Calculated properties

Mg2Ge2P3As in Pm, P1 ordering, 58% unlike pairs by PET-MAD-S 1.6 (machine-learned potential) => bulk modulus K 59 GPa
Sc2NiCu2 intermetallic in I4/mmm by DFT-r2SCAN => bulk modulus K 114 GPa
Au4Cu3Hg intermetallic in I4/mmm by DFT-r2SCAN => bulk modulus K 140 GPa
SrCu2S2 in I4/mmm by DFT-r2SCAN => bulk modulus K 77 GPa
TiV2C2 (titanium vanadium carbide) in Immm by DFT-HSE06 => bulk modulus K 225 GPa
ZrNbCAs in P-3m1, P-3m1 ordering, 15% unlike pairs by PET-MAD-S 1.6 (machine-learned potential) => bulk modulus K 169 GPa
BaRa2Ga3Si3H3 in R3, on the lattice of BaRa2Al3Si3H3 by DFT-r2SCAN => bulk modulus K 46 GPa
portlandite CaH2O2 by r2SCAN+rVV10 => bulk modulus K 43 GPa; vs measured: bulk modulus 37.8 GPa (powder, static compression)
Fe5Co4Ni in P4/m by MEAM (force field) => bulk modulus K 209 GPa
CaPd3Ge (calcium palladium germanide) in Imma, with the lattice vectors of BaPd3Ge by DFT-PBEsol => bulk modulus K 47 GPa
Ta2P (tantalum phosphide) in I4/mcm by DFT-PBEsol => bulk modulus K 237 GPa
MnFeNi4Ga2 intermetallic in P4/mmm by DFT (LDA) => bulk modulus K 209 GPa
TlGaF6 (thallium gallium fluoride) in R-3, with the lattice vectors of InGaF6 by SevenNet-l3i5 (machine-learned potential) => bulk modulus K 32 GPa
Al6C3N2 in R-3m by MACE-MPA-0 (machine-learned potential) => bulk modulus K 189 GPa
Nb3TiB2Sn2 in P3m1 by DFT-PBEsol => bulk modulus K 154 GPa
MoNbV2C3 (molybdenum niobium vanadium carbide) in R3m by MACE-MPA-0 (machine-learned potential) => bulk modulus K 289 GPa